Calculated properties

With HSE, we obtain for ordered Sc0.75In0.25N (Pm-3m, no. 221) a theoretical band-gap energy of 1.44 eV. Calculations on NbWO4 (P2/m, no. 10) with GGA-PBEsol yield a theoretical band-gap energy of 0.00 eV. Calculations on LiBiTe2 (R-3m, no. 166) with B1WC yield a theoretical band-gap energy of 1.73 eV. With HSE, we obtain for hexagonal GaN (+4.5% shear, axes [1-100] and [11-20]) a theoretical band-gap energy of 3.06 eV. In experiments on unstrained GaN (2H, P63mc), the band gap is 3.39 eV (direct). Calculations on MgY2O4 (Fd-3m, no. 227) with HSE yield a theoretical band-gap energy of 5.47 eV. With LAK, we obtain for CdSe (P3121) a theoretical band-gap energy of 0.95 eV. In the lab, CdSe (phase not stated) shows a band gap of 1.74 eV (direct, approximate). With optB86b-vdW, we obtain for bismuthinite (Bi2S3) (Pnma) (+3.6% shear strain between [010] and [100]) a theoretical band-gap energy of 1.40 eV. As measured, unstrained Bi2S3 (Pnma) has a band gap of 1.3 eV (direct). Calculations on LiCuIn2Te2Se2 (Fmm2, no. 42) with GW (G₀W₀@HSE06) yield a theoretical band-gap energy of 1.09 eV. Calculations on InGa5ScSb7 (R3m, no. 160) with GGA-PBEsol (remark: doubtful: the gap is so narrow that the bands may be crossed or inverted) yield a theoretical band-gap energy of 0.04 eV. With DSH, we obtain for Ca2GeI6 (R-3m, no. 166) (remark: doubtful: the k-mesh, or the interpolation on it, may be too coarse) a theoretical band-gap energy of 4.03 eV. With GGA-PBEsol, we obtain for Ca2CdZnSe4 (R3m) a theoretical band-gap energy of 1.14 eV. With HSE, we obtain for ordered Zn0.5Hg0.5Se (Cm, no. 8) (+2% [001] uniaxial strain) a theoretical band-gap energy of 0.86 eV. Calculations on Hf2In2N (R-3m, no. 166) with GGA-PBEsol yield a theoretical band-gap energy of 0.00 eV. Calculations on Mg2CoZn3 (R-3m, no. 166) with HSE yield a theoretical band-gap energy of 0.00 eV. Calculations on TiSi2C3 (Pmm2, no. 25) (cell parameters taken from ZrSi2C3) with TPSSh yield a theoretical band-gap energy of 1.87 eV. With DD-RSH-CAM, we obtain for monoclinic HfO2 a theoretical band-gap energy of 6.68 eV. In experiments on it, the band gap is 5.8 eV (monoclinic). With HSE, we obtain for ZrTaSi (I4/mmm, no. 139) (+1.5% shear, axes [001] and [100]) a theoretical band-gap energy of 0.00 eV. Calculations on α-PtO2 (P63mc, no. 186) (-2% (0001) biaxial strain) with evGW@r²SCAN yield a theoretical band-gap energy of 3.51 eV. As measured, PtO2 (P-3m1) has a band gap of 1.8 eV (nanostructure, quoted from Jin et al.). With HSE12s, we obtain for YScC (P2/m, no. 10) a theoretical band-gap energy of 0.00 eV. Calculations on ordered CdSe0.6Te0.4 (Imm2, no. 44) with HSE yield a theoretical band-gap energy of 1.30 eV. Experimentally, CdSe0.6Te0.4 (hexagonal, P63mc) has a band gap of 1.55 eV (film, optical absorption). With GGA-PBEsol, we obtain for ScInTeS5 (P1) a theoretical band-gap energy of 1.54 eV. With HSE, we obtain for Na2TaBiO6 (R3, no. 146) a theoretical band-gap energy of 2.75 eV. With HSE, we obtain for HfSiO4 (I-4m2) a theoretical band-gap energy of 6.35 eV. As measured, HfSiO4 (amorphous) has a band gap of 6.0 eV. With LAK, we obtain for PbGeSi6 (R3m) a theoretical band-gap energy of 0.19 eV. Calculations on BaTiO3 (R-3, no. 148) with DD-r²SCANH yield a theoretical band-gap energy of 6.02 eV. Measurements on BaTiO3 (tetragonal perovskite) find a band gap of 3.2 eV (approximate value). With DFT-LDA, we obtain for NbVSe5 (C2, no. 5) a theoretical band-gap energy of 0.00 eV. With PBEsol+SOC, we obtain for TiGa2Al (I-4m2) a theoretical band-gap energy of 0.00 eV. With HSEsol, we obtain for ordered Na0.5Li1.5Se (P-4m2, no. 115) a theoretical band-gap energy of 3.80 eV. With HISS, we obtain for ordered ZnS0.5Se0.25Te0.25 (Pm, no. 6) a theoretical band-gap energy of 2.36 eV. Calculations on HfZrCO (P4/mmm, no. 123) with DFT-LDA yield a theoretical band-gap energy of 0.00 eV. With optB86b-vdW, we obtain for BaNbNO2 (P4mm, no. 99) (cell parameters taken from SrNbNO2) a theoretical band-gap energy of 1.54 eV. Experiment gives unstrained BaNbNO2 (alloy, Pm-3m) a band gap of 1.79 eV (diffuse reflectance). Calculations on LaPt2Ge2 (I4/mmm) (on the lattice of LaFe2Ge2) with HSE yield a theoretical band-gap energy of 0.00 eV. In the lab, unstrained LaPt2Ge2 (P21/c) shows a band gap of 0 eV (a metal, no gap).